DFT results

Within DFT-PBEsol, galena (PbS) (Fm-3m) (-1.5% uniaxial strain along [001]) is found to have a V/N of 25.4 Å³ per atom. In experiments on unstrained PbS (Fm-3m), the volume is 26.15 Å³/atom (diffraction).